crystal  space group  method  result  measured
Sr2SnPbBr8  C2/m  MS1  hole mass (harmonic mean over directions) 1.213 m_e  -
bismuth scandate  R-3, #148  rVV10  volume 14 Å³/atom  BiScO3 (C2): volume = 13.73 Å³/atom (diffraction)
BaMgYWO6  Cm  DFT-PBEsol  lowest optical phonon at the zone centre (negative if imaginary) 113.1 cm⁻¹  -
Sc3Ru3Ge2Si  P-62m  MACE-MPA-0 (machine-learned potential)  bulk modulus 152 GPa  -
tetragonal calcium tungstate  -  DFT-HSE06  density 6.054 g/cm³; mean distance to the nearest neighbour 1.892 Å; lattice constant a 5.263 Å; lattice constant c 11.40 Å; mean distance from the Ca site to its 8 nearest neighbours 2.472 Å  density = 6.1 g/cm³ (scheelite, single crystal), a = 5.239, c = 11.378 Å (scheelite, single crystal)
PtAu4  I4/m, #87  DFT (LDA)  volume 16 Å³/atom  -
RbLiCd3O4  Cm, #8  DFT-PBEsol  bulk modulus 74 GPa  -
LuY2N3  Imm2, #44  DFT-r2SCAN  theoretical smallest direct gap 2.500 eV  -